With AM05, we obtain for orthorhombic Cd₃STe₂ (Imm2) (-1% biaxial strain parallel to (001)) a frequency of the lowest Γ-point optical mode (negative values denote imaginary frequencies) of 33.99 cm⁻¹.
Calculations on monoclinic CdZn₃S₂Se₂ (Pm) with Stillinger-Weber (force field) yield a bulk modulus of 72 GPa.
Calculations on trigonal Ti₅VC₃ (P31m) with TPSS (remark: doubtful: it includes the strain energy of another functional's geometry) yield a ΔEf of -0.64 eV/atom.
Calculations on cubic TiCuZnAl (F4̄3m) with SevenNet-l3i5 (machine-learned potential) (remark: without LO-TO splitting) yield an ω_max(Γ) of 264 cm⁻¹.
With HSE06+BSE, we obtain for antiferrodistortive SrTiO₃ a binding energy of the first direct exciton of 0.394 eV and an index of refraction at 589 nm (excitons included) of 2.487. When SrTiO3 (cubic, Pm-3m) is measured, the refractive index is 2.409 (at 589 nm, synthetic).
Calculations on triclinic BaCaGe₄Se₁₀ (P1) with r2SCAN meta-GGA yield a volume per atom of 28.1 Å³/atom.
Calculations on Au2AgIn (P4/mmm) with HSE06 hybrid DFT yield a frequency of the lowest Γ-point optical mode (negative values denote imaginary frequencies) of 58.10 cm⁻¹.
With r2SCAN meta-GGA, we obtain for rhombohedral In₃GaP₃Sb (R3m) ([11̄00] axis strained uniaxially by +1.5%) (remark: without LO-TO splitting) an ω_max(Γ) of 350 cm⁻¹.
Calculations on orthorhombic ordered W₀.₈Mo₀.₂ (Fmmm) ([010] axis strained uniaxially by +2.4%) with EAM (force field) yield a volume per atom of 16.0 Å³/atom.
Calculations on Ag2HgGeTe4 (I-4) (+0.75% biaxial strain in the (001) plane) with r²SCAN+D3(BJ)+SOC yield a strain-induced change in total energy of 0.393 meV/atom and an average of the two in-plane principal stresses (tension taken as positive) of 0.268 GPa.
Calculations on orthorhombic TiNb₂MoN₄ (Pmm2) with mBEEF yield a volume per atom of 10.0 Å³/atom.
With MACE-MPA-0 (machine-learned potential), we obtain for C49 HfSi2 (Cmcm) a frequency of the lowest Γ-point optical mode (negative values denote imaginary frequencies) of 98.21 cm⁻¹.
Calculations on trigonal CaMg₂PAs (P3m1) with TASK yield a calculated minimum vertical band gap of 3.419 eV.
With HISS, we obtain for Ba2AgCu (R3m) (-1% biaxial strain in the (11-20) plane) a calculated band gap of 0.00 eV.
Calculations on tetragonal Zn₄SSe₂Te (I4̄2m) ([001] axis strained uniaxially by -3%) with Stillinger-Weber (force field) yield a strain-induced change in total energy of 4.632 meV/atom and a uniaxial stress (tension positive) of -2.060 GPa.
Calculations on Ga2AlN3 (P3m1) (at 10 GPa) with HSE06 hybrid DFT yield a calculated minimum vertical band gap of 3.983 eV. In the lab, Ga2AlN3 (alloy, P63mc) shows a band gap of 4.09 eV (film, photoluminescence peak).
With BEEF-vdW, we obtain for hexagonal Mo₄InB₂P (P6̄m2) a ΔEf of -0.29 eV/atom.
Calculations on rhombohedral CaNi₂Si (R3̄m) with DFT (PBEsol) yield a bulk modulus of 89 GPa.
Calculations on monoclinic Sr₂SiF₈ (C2/m) ([001] axis strained uniaxially by +1%) with SevenNet-l3i5 (machine-learned potential) yield a volume per atom of 14.9 Å³/atom.
Calculations on MgTiRhTl (F-43m) with GLLB-SC yield an electron band mass of 1.01 m_e.
With r2SCAN meta-GGA, we obtain for RuRh7 (Fm-3m) (on the lattice of RuPt7) a ⟨dNN⟩ of 2.772 Å and an average Rh-site bond length (12 nearest neighbors) of 2.772 Å.
Calculations on tetragonal ordered SrS₀.₅Te₀.₅ (P4/mmm) with HSE06 hybrid DFT yield a volume per atom of 32.9 Å³/atom.
Calculations on tetragonal KRbNa₂S₂ (P4mm) with SOGGA11 yield a volume per atom of 31.3 Å³/atom.
With HSE06 hybrid DFT, we obtain for orthorhombic Ni₂Sn (Pmmn) an average DOS within approximately ±0.2 eV of the Fermi level of 0.265 states/eV per atom.